crystal; space group; case; method; remark; result; measured
β-SnSe; Cmcm; -; DFT-LDA; -; V/N 25 Å³ per atom; SnSe (Fm-3m): volume 27.27 Å³/atom (diffraction)
Zn2SSe; P-4m2; +1.6% isotropic strain within the (110) plane; DFT (PBE); without LO-TO splitting; top zone-centre optical mode 268 cm^-1; -